Crystal	Space group	System	Method	Result	expt.
Zr2Ti2BiSb	I4mm	-	DFT-PBEsol	average DOS within approximately ±0.2 eV of the Fermi level 0.641 states/eV per atom; G_Hill 42.91 GPa; VRH-averaged elastic modulus E 115.0 GPa; C11 157.9 GPa; C12 100.6 GPa; C13 92.51 GPa	-
MgFeIrSn	F-43m	-	optB88-vdW	average DOS within approximately ±0.2 eV of the Fermi level 1.606 states/eV per atom; average Fermi velocity 2.058 10⁵ m/s; spin polarization near the Fermi level -66.82 %; maximum site-projected spin moment 2.263 Bohr magnetons	-
MgTaCu4	F-43m	under biaxial strain of -0.75% in the (001) plane	DFT-PBEsol	average DOS within approximately ±0.2 eV of the Fermi level 0.697 states/eV per atom; ΔE vs. the undeformed cell 1.104 meV/atom; half-trace of the in-plane stress tensor (compression negative) -1.665 GPa	-
SrCuSe2	Cmcm	-1.2% biaxial strain in the (001) plane	DFT-HSE06	average DOS within approximately ±0.2 eV of the Fermi level 0.089 states/eV per atom	-
Hf2Zr2CN3	P3m1	(0001)-plane biaxial strain: +3%, cell clamped out of plane	DFT-r2SCAN	average DOS within approximately ±0.2 eV of the Fermi level 0.247 states/eV per atom; half-trace of the in-plane stress tensor (compression negative) 17.52 GPa	-
Ti3Pt4	I4/mmm	-	WC	average DOS within approximately ±0.2 eV of the Fermi level 0.753 states/eV per atom	-
ZrAgAl	P-62m	on the lattice of ZrPtAl	DFT (LDA)	average DOS within approximately ±0.2 eV of the Fermi level 0.689 states/eV per atom	-
inverse Heusler Ti2FeGa	-	uniaxial [111] strain of +1.2%	vdW-DF-C09	average DOS within approximately ±0.2 eV of the Fermi level 1.658 states/eV per atom; average Fermi velocity 1.490 10⁵ m/s	-
Ti6O	P-31m	-	r2SCAN-L	average DOS within approximately ±0.2 eV of the Fermi level 0.738 states/eV per atom	-
GaIn4AsBi4	R3m	on the lattice of GaIn4AsSb4	DFT-PBEsol	average DOS within approximately ±0.2 eV of the Fermi level 0.150 states/eV per atom	-
PdAl2	Fm-3m	-	DFT-r2SCAN	average DOS within approximately ±0.2 eV of the Fermi level 0.368 states/eV per atom; average Fermi velocity 11.06 10⁵ m/s; G_Hill 38.46 GPa; VRH-averaged elastic modulus E 104.3 GPa; C11 164.8 GPa; C12 99.80 GPa	-
Sr2Co2O5	P4/mmm	-	DFT-PBEsol	average DOS within approximately ±0.2 eV of the Fermi level 0.857 states/eV per atom; spin polarization near the Fermi level -65.29 %; maximum site-projected spin moment 1.315 Bohr magnetons	SrCoO2.5 (Ima2): ordered moment 3.12 μB (for Co, give or take 0.13, the larger of two, on the octahedral site, at 10 K, by neutron diffraction, on a powder)
Ti3SiC4	P-6m2	-	r2SCAN+rVV10	average DOS within approximately ±0.2 eV of the Fermi level 0.144 states/eV per atom	-
TaGe	Fm-3m	-	AM05	average DOS within approximately ±0.2 eV of the Fermi level 0.611 states/eV per atom; average Fermi velocity 5.958 10⁵ m/s; G_Hill 65.19 GPa; VRH-averaged elastic modulus E 172.8 GPa; C11 406.7 GPa; C12 44.45 GPa	-
Cr2Pd3Pt5	Pm	FM spin arrangement	DFT (LDA)	average DOS within approximately ±0.2 eV of the Fermi level 1.485 states/eV per atom; spin polarization near the Fermi level 20.04 %; maximum site-projected spin moment 2.104 Bohr magnetons	-
Ni5AlSe2	I4/mmm	under biaxial strain of +2.25% in the (001) plane	vdW-DF-cx	average DOS within approximately ±0.2 eV of the Fermi level 0.610 states/eV per atom	-
CoPd5	Cmmm	at 5 GPa	BLYP	average DOS within approximately ±0.2 eV of the Fermi level 1.423 states/eV per atom; spin polarization near the Fermi level -56.99 %; maximum site-projected spin moment 2.118 Bohr magnetons	-
CoPtSi2	P21	-	DFT-r2SCAN	average DOS within approximately ±0.2 eV of the Fermi level 0.368 states/eV per atom	-
W2CoPt	Pmmm	fixed W2IrPt cell	DFT-PBEsol	average DOS within approximately ±0.2 eV of the Fermi level 0.785 states/eV per atom; average Fermi velocity 3.199 10⁵ m/s; spin polarization near the Fermi level 20.28 %; G_Hill 104.1 GPa; VRH-averaged elastic modulus E 271.1 GPa; maximum site-projected spin moment 0.330 Bohr magnetons	-
Ti2Mo2CN	Imm2	(100)-plane biaxial strain: -4.5%, cell clamped out of plane	optB88-vdW	average DOS within approximately ±0.2 eV of the Fermi level 0.806 states/eV per atom; ΔE vs. the undeformed cell 71.82 meV/atom; half-trace of the in-plane stress tensor (compression negative) -22.68 GPa	-
NaCl-type HgS	-	-	MGGAC	average DOS within approximately ±0.2 eV of the Fermi level 0.330 states/eV per atom; average Fermi velocity 4.031 10⁵ m/s	-
Au2AgCu2Sn2	C2/m	fixed Au2AgCu2Ga2 cell	DFT-PBEsol	average DOS within approximately ±0.2 eV of the Fermi level 0.253 states/eV per atom	-
ScPt5As	P4/mmm	-	WC	average DOS within approximately ±0.2 eV of the Fermi level 0.243 states/eV per atom	-
AlAuB4	P6/mmm	at 9 GPa	MN12-L	average DOS within approximately ±0.2 eV of the Fermi level 0.121 states/eV per atom	-
ZrIrSi	P-62m	-	DFT-PBEsol	average DOS within approximately ±0.2 eV of the Fermi level 0.506 states/eV per atom	-
GeSe	Pmma	-	TM	average DOS within approximately ±0.2 eV of the Fermi level 0.087 states/eV per atom	-
BaSrIrMg	R3m	under biaxial strain of +1.2% in the (0001) plane	vdW-DF2	average DOS within approximately ±0.2 eV of the Fermi level 0.722 states/eV per atom	-
AuAl8	I4/mmm	under biaxial strain of -0.75% in the (100) plane	r2SCAN-L	average DOS within approximately ±0.2 eV of the Fermi level 0.326 states/eV per atom	-
NiZn2In	P63/mmc	-	DFT-r2SCAN	average DOS within approximately ±0.2 eV of the Fermi level 0.277 states/eV per atom	-
NbAu2	P6/mmm	under biaxial strain of +2% in the (0001) plane	WC	average DOS within approximately ±0.2 eV of the Fermi level 0.331 states/eV per atom	-
MoSn2S2Se4	P3m1	-	OFR2	average DOS within approximately ±0.2 eV of the Fermi level 0.203 states/eV per atom	-
AgZrNO	P4/mmm	at 10 GPa	DFT-PBEsol	average DOS within approximately ±0.2 eV of the Fermi level 0.216 states/eV per atom; average Fermi velocity 6.698 10⁵ m/s	-